Computed values

Task: estimate the PBEsol result for Ba₂Cu₃O₆Sr (C2/m) (biaxially strained by +0.8% in the (100) plane).
Answer: average volume per atom 14 Å³/atom

Task: estimate the r2SCAN result for Ni₂W (Cmcm).
Answer: average volume per atom 12 Å³/atom

Task: estimate the SevenNet-0 (machine-learned potential) result for F₄LaLu₃S₄ (Imm2).
Answer: average volume per atom 17 Å³/atom

Task: estimate the r2SCAN result for CuSnY (P6₃mc).
Answer: average volume per atom 22 Å³/atom

Q: What does r2SCAN give for As₂CaNi₂ (I4/mmm)?
A: The average volume per atom is 16 Å³/atom.

Task: estimate the PET-OMat-S (machine-learned potential) result for ordered InP₀.₂As₀.₆Sb₀.₂ (R3m).
Answer: average volume per atom 30 Å³/atom

Q: What does LDA give for beta-CN₂Sr?
A: The average volume per atom is 16 Å³/atom.
As measured, it has a volume of 17.12 Å³/atom (293 K, diffraction).

Q: What does PBEsol give for Ag3SbO4 (P-43n) (-1% uniaxial strain along [110])?
A: The average volume per atom is 15 Å³/atom.

Q: What does r2SCAN+D3(BJ) give for Hg₅MgSe₄Te₂ (P31m)?
A: The average volume per atom is 30 Å³/atom.

Q: What does SevenNet-l3i5 (machine-learned potential) give for linzhiite (FeSi₂)?
A: The average volume per atom is 13 Å³/atom.
In experiments on FeSi2 (P4/mmm), the volume is 12.47 Å³/atom (diffraction).

Q: What does PBEsol give for MgHg4STe4 (Imm2)?
A: The average volume per atom is 32 Å³/atom.

Task: estimate the PET-OMAD-S (machine-learned potential) result for P₂ScZr (I4₁/amd).
Answer: average volume per atom 18 Å³/atom

Task: estimate the PET-MAD-S 1.6 (machine-learned potential) result for GaSb (Fm-3m).
Answer: average volume per atom 24 Å³/atom

Task: estimate the HSE06 result for N₃Ta₂V (Cm).
Answer: average volume per atom 10 Å³/atom

Task: estimate the HSE06 result for ordered Hg₀.₂₅Zn₀.₇₅S₀.₂₅Te₀.₇₅ (P3m1) (biaxially strained by +2.4% in the (101̄0) plane).
Answer: average volume per atom 29 Å³/atom

Task: estimate the PET-OMat-S (machine-learned potential) result for As₂BeIn₂P₂Sn (C2) (at p = 2 GPa).
Answer: average volume per atom 24 Å³/atom

Q: What does r2SCAN give for SiGe3O8 (P-4) (-1.2% biaxial strain in the (001) plane)?
A: The average volume per atom is 15 Å³/atom.

Q: What does PBEsol give for Pd3Se2 (R32)?
A: The average volume per atom is 18 Å³/atom.

Q: What does optB88-vdW give for Cu₂GeHgS₂Te₂ (C2)?
A: The average volume per atom is 25 Å³/atom.

Task: estimate the HSE06 result for Bi₂MgNi₂Y (P3̄m1).
Answer: average volume per atom 20 Å³/atom

Task: estimate the r2SCAN+D3(BJ) result for As₆BGaIn₄ (Cm).
Answer: average volume per atom 24 Å³/atom

Q: What does r2SCAN give for AlHf₂Si₂ (Immm) (biaxially strained by -0.8% in the (010) plane)?
A: The average volume per atom is 16 Å³/atom.

Task: estimate the CAM-B3LYP result for HgZn4SSe4 (R3m) (+1% biaxial strain in the (10-10) plane).
Answer: average volume per atom 24 Å³/atom

Q: What does non-SCC DFTB (tight binding) give for O₂Si (I4̄2d) (ε_[110] = +1%, uniaxial)?
A: The average volume per atom is 14 Å³/atom.
Experimentally, unstrained O2Si (P3221) has a volume of 12.56 Å³/atom (diffraction).